Computed values

1. MoSn2 [P6222]: PET-MAD-S 1.6 (machine-learned potential) (remark: without LO-TO splitting) highest-frequency Γ mode without LO–TO splitting 217 cm⁻¹
2. w-boron nitride [P63mc], +1.5% [0001] uniaxial strain, lateral dimensions fixed: PBE+D3(BJ) (remark: without LO-TO splitting) highest-frequency Γ mode without LO–TO splitting 1109 cm⁻¹; vs experiment: unstrained BN (hexagonal, AA' stacking, P63/mmc): highest zone-centre phonon 1366 cm⁻¹ (Raman spectroscopy)
3. mercurous oxide (Hg2O) [Pn-3m]: DFT (r2SCAN) (remark: without LO-TO splitting) highest-frequency Γ mode without LO–TO splitting 312 cm⁻¹
4. full-Heusler NbFe2Al, -0.75% biaxial strain parallel to (001): DFT-PBEsol (remark: without LO-TO splitting) highest-frequency Γ mode without LO–TO splitting 356 cm⁻¹
5. Hg3Zn3STe5 [P3m1]: Stillinger-Weber (force field) (remark: without LO-TO splitting) highest-frequency Γ mode without LO–TO splitting 374 cm⁻¹
6. CsCl-type TiRu: DFT-PBE (remark: without LO-TO splitting) highest-frequency Γ mode without LO–TO splitting 218 cm⁻¹
7. Ge3Si3N8 [R-3m]: PET-MAD-S 1.6+D3(BJ) (machine-learned potential) (remark: without LO-TO splitting) highest-frequency Γ mode without LO–TO splitting 946 cm⁻¹
8. Ga3Al3As5Sb [P3m1], -1% biaxial strain parallel to (0001): DFT (r2SCAN) (remark: without LO-TO splitting) highest-frequency Γ mode without LO–TO splitting 384 cm⁻¹
9. Sr2TiGeO6 [Fm-3m]: SevenNet-l3i5 (machine-learned potential) (remark: without LO-TO splitting) highest-frequency Γ mode without LO–TO splitting 777 cm⁻¹
10. K6MnO4 [P63mc]: PET-OMat-S (machine-learned potential) (remark: without LO-TO splitting) highest-frequency Γ mode without LO–TO splitting 427 cm⁻¹
11. BiPSeTe2 [R3m]: PET-MAD-S 1.6+D3(BJ) (machine-learned potential) (remark: without LO-TO splitting) highest-frequency Γ mode without LO–TO splitting 294 cm⁻¹
12. WTiO4 [Cmmm]: MACE-MPA-0 (machine-learned potential) (remark: doubtful: it relaxed to a cell whose proportions differ from the given one's by over 8%; without LO-TO splitting) highest-frequency Γ mode without LO–TO splitting 666 cm⁻¹
13. LuYOsZn [F-43m]: DFT-PBE (remark: without LO-TO splitting) highest-frequency Γ mode without LO–TO splitting 192 cm⁻¹
14. GeSSe [P3m1]: rev-vdW-DF2 (remark: without LO-TO splitting) highest-frequency Γ mode without LO–TO splitting 332 cm⁻¹
15. CuInSn [I4mm]: PET-OMat-S (machine-learned potential) (remark: without LO-TO splitting) highest-frequency Γ mode without LO–TO splitting 115 cm⁻¹
16. CuPt-ordered InGaAs2 [R3m], +1.5% biaxial strain in the (0001) plane: PET-OMat-S (machine-learned potential) (remark: without LO-TO splitting) highest-frequency Γ mode without LO–TO splitting 229 cm⁻¹
17. hexagonal-diamond germanium: DFT-PBE (remark: without LO-TO splitting) highest-frequency Γ mode without LO–TO splitting 283 cm⁻¹; vs experiment: highest zone-centre phonon 299 cm⁻¹ (4-layer polytype, powder, Raman)
18. InGaSe2 [P-3m1]: r²SCAN+rVV10 (remark: without LO-TO splitting) highest-frequency Γ mode without LO–TO splitting 273 cm⁻¹
19. tantalum(V) oxide (Ta2O5) [Cmmm]: DFT (LDA) (remark: without LO-TO splitting) highest-frequency Γ mode without LO–TO splitting 892 cm⁻¹
20. Ag2HgBi [F-43m]: PET-MAD-S 1.6 (machine-learned potential) (remark: without LO-TO splitting) highest-frequency Γ mode without LO–TO splitting 73 cm⁻¹
21. CsO3Cl [P21/m]: DFT-PBEsol (remark: without LO-TO splitting) highest-frequency Γ mode without LO–TO splitting 928 cm⁻¹
22. Na2MgZnAs2 [P-4m2], -2% biaxial strain parallel to (001): PET-MAD-S 1.6 (machine-learned potential) (remark: without LO-TO splitting) highest-frequency Γ mode without LO–TO splitting 322 cm⁻¹
23. Zn3InPAs2 [P-6m2]: PET-OMAD-S (machine-learned potential) (remark: without LO-TO splitting) highest-frequency Γ mode without LO–TO splitting 360 cm⁻¹
24. BiSbSTe2 [R3m]: PBE+D3(BJ) (remark: without LO-TO splitting) highest-frequency Γ mode without LO–TO splitting 203 cm⁻¹